First-principles data

SSb₂Zn₄ [P4/mmm] was studied in SevenNet-0 (machine-learned potential), where its atomic volume equals 23.3 Å³ per atom. In₄SSeTe₂ [P3m1] ((0001) biaxial strain, ε = -2%) was studied in PBE+D3(BJ), where its atomic volume equals 30.8 Å³ per atom. Within r²SCAN, BrIO₆Rb₂ [R3m] ((10-10) biaxial strain, ε = +1.5%) is found to have an atomic volume of 18.9 Å³ per atom. F₆MnRb₂ [Fm-3m] ((111) biaxial strain, ε = -0.8%) was studied in GGA-PBEsol, where its atomic volume equals 16.7 Å³ per atom. Experiment gives unstrained F6MnRb2 (Fm-3m) a volume of 16.64 Å³/atom (diffraction). CNTi₂ [P4/mmm] (under an applied pressure of 8 GPa) was studied in GGA-PBE, where its atomic volume equals 9.6 Å³ per atom. CaF2-type CoSi₂ (under an applied pressure of 5 GPa) was studied in DFT-LDA, where its atomic volume equals 11.9 Å³ per atom. As measured, CoSi2 (Fm-3m) at ambient pressure has a volume of 12.87 Å³/atom (diffraction). Within GGA-PBEsol, Ta3NbO10 [Amm2] is found to have an atomic volume of 17.2 Å³ per atom. AsGaInSb [R3m] was studied in PBEsol+D3(BJ), where its atomic volume equals 27.4 Å³ per atom.